Computed values

| compound | symmetry | case | theory | remark | result | measured |
|---|---|---|---|---|---|---|
| CaOCl | - | neutral vacant chlorine site in a sheet, 24-atom supercell, referenced to the pure elements | MS0 | doubtful: it includes the strain energy of another functional's geometry | formation enthalpy 2.67 eV | - |
| monoclinic Al$_6$PAs$_5$ | No. 5 | - | MACE-MPA-0 (machine-learned potential) | - | bulk elastic modulus 87 GPa | - |
| trigonal Pd$_4$Ag$_5$Sn$_3$ | No. 156 | bismuth incorporated on the tin sublattice (next to 6 Ag and 6 Sn), substitution level 1/12 | BEEF-vdW | - | D(E) averaged from about 0.4 eV below to about 0.4 eV above E$_F$ 0.348 states/eV per atom | - |
| monoclinic Zn$_2$Ga$_2$Al$_3$(100) slab | No. 12 | d$_{slab}$ = 17.1 Å | HSE06 hybrid DFT | - | work function 4.25 eV | - |
| trigonal La$_3$Bi$_2$S | No. 164 | selenium incorporated on the sulfur sublattice, substitution level 1/4 | HSE06 hybrid DFT | - | substitution energy 0.09 eV | - |
| orthorhombic Ta$_2$Ti$_3$WMo$_{10}$ | No. 47 | - | HSE06 hybrid DFT | doubtful: it includes the strain energy of another functional's geometry | enthalpy of formation -0.10 eV/atom | - |
| monoclinic CdZn$_3$S$_4$(010) slab | No. 8 | d$_{slab}$ = 5.8 Å | PET-MAD-S 1.6 (machine-learned potential) | - | surface energy per unit area 0.48 J m-2 | - |
| NaBa3N | P63/mmc | - | rev-vdW-DF2 | - | calculated bandgap energy 0.00 eV | band gap = 0 eV (metallic, no gap) |
| rhombohedral BaPb$_3$(0001) slab | No. 166 | d$_{slab}$ = 22.9 Å | r2SCAN meta-GGA | - | work function 3.07 eV | - |
| Rh3In | I4/mmm | - | r2SCAN meta-GGA | - | cell parameter a 3.959 Å; unit-cell edge length c 7.690 Å | - |
| MgSc$_4$Ag | - | (101)-oriented film, ~13 Å thick, outermost Sc replaced by Zr | EV93 | - | D(E) averaged from about 0.2 eV below to about 0.2 eV above E$_F$ 1.376 states/eV per atom | - |
| tetragonal ScBiSe | No. 129 | neutral oxygen interstitial, 24-atom supercell | r2SCAN meta-GGA | - | D(E) averaged from about 0.4 eV below to about 0.4 eV above E$_F$ 0.385 states/eV per atom | - |
| tetragonal CeIr$_2$Ge$_2$ | No. 129 | - | DFT (PBEsol) | doubtful | D(E) averaged from about 0.2 eV below to about 0.2 eV above E$_F$ 0.968 states/eV per atom | - |
| Ta2Fe3Ga | P63/mmc | (10-10) surface, 8.3 Å film | HSEsol | - | D(E) averaged from about 0.2 eV below to about 0.2 eV above E$_F$ 0.477 states/eV per atom; spin polarization near the Fermi level 11.06 %; maximum local spin moment 3.244 μB | - |
| PdRh2Se4 | I41/amd | - | r2SCAN meta-GGA | - | cell parameter a 7.354 Å; unit-cell edge length c 10.40 Å | - |
| Hf4Zr2GaSb2 | Amm2 | - | BEEF-vdW | - | D(E) averaged from about 0.4 eV below to about 0.4 eV above E$_F$ 0.424 states/eV per atom; enthalpy of mixing ΔH$_{mix}$ from the P-62m end members Hf$_6$GaSb$_2$ and Zr$_6$GaSb$_2$ -27.15 meV atom⁻¹ | - |
| orthorhombic Ni$_3$Fe$_3$Cu$_2$ | No. 65 | - | PET-OMat-S (machine-learned potential) | - | enthalpy of formation 0.03 eV/atom | - |
| Ca2Y4Au4ZnAgIn6 | Imm2 | - | HSE06 hybrid DFT | - | enthalpy of formation -0.71 eV/atom | - |
| tetragonal MnAl$_3$ | No. 139 | - | r2SCAN meta-GGA | - | maximum local spin moment 2.269 μB | - |
| rhombohedral YRh$_2$PdGa$_4$(11-20) slab | No. 166 | d$_{slab}$ = 8.4 Å | DFT (PBEsol) | - | surface energy per unit area 1.44 J m-2 | - |
| trigonal InGa$_2$N$_2$As | No. 156 | neutral vacant gallium site (next to 4 As), 48-atom supercell, referenced to the pure elements | DFT (PBEsol) | doubtful | formation enthalpy -0.39 eV | - |
| cubic Ti$_6$Pt$_7$Al$_{16}$ | No. 225 | silver incorporated on the platinum sublattice (site 1 of 2), substitution level 1/7 | optB86b-vdW | - | D(E) averaged from about 0.4 eV below to about 0.4 eV above E$_F$ 0.366 states/eV per atom | - |
| monoclinic Sn$_3$Se$_4$ | No. 12 | - | MS-B86bl | doubtful: it includes the strain energy of another functional's geometry | enthalpy of formation -0.30 eV/atom | - |
| triclinic Y$_6$SbP$_2$Se$_3$ | No. 2 | - | DFT (PBEsol) | - | D(E) averaged from about 0.4 eV below to about 0.4 eV above E$_F$ 0.319 states/eV per atom | - |